Computed values

Within PET-OMat-S (machine-learned potential), MgYAlGe2 [P3m1] is found to have a lowest optical phonon frequency at Γ (imaginary shown as negative) of 110.7 cm-1. Within DFT-PBEsol, cubic NiInGe [F-43m, cubic] is found to have a mean atomic volume of 17.2 Å³ per atom. Within DD-PBE0, hexagonal SnMgSe2 [P6_3mc, hexagonal] (ε_[1-100] = +0.8%, uniaxial) is found to have a computed energy band gap of 1.57 eV. gamma-indium monoselenide (strained +1.12% in shear between [1-100] and [11-20]) was studied in rVV10 (remark: without LO-TO splitting), where its highest optical phonon frequency at Γ equals 211 cm-1. In experiments on unstrained InSe (gamma (layered), R3m), the highest zone-centre phonon is 227 cm⁻¹ (Raman). Within MACE-MPA-0 (machine-learned potential), hexagonal KIBr2 [P6_3/mmc, hexagonal] is found to have a formation enthalpy of -1.12 eV atom⁻¹. Within PET-OMat-S (machine-learned potential), hexagonal Y3AgAl3Si2 [P-62m, hexagonal] is found to have a formation enthalpy of -0.63 eV atom⁻¹. Within HSE06+D3(BJ), SrCaBi4O8 [Cm] (+2.4% biaxial strain in the (100) plane, other dimensions held) is found to have a computed energy band gap of 3.76 eV. orthorhombic Cu2GeS2Se [Imm2, orthorhombic] (+0.5% (001) biaxial strain) was studied in MACE-MPA-0 (machine-learned potential), where its mean atomic volume equals 19.8 Å³ per atom.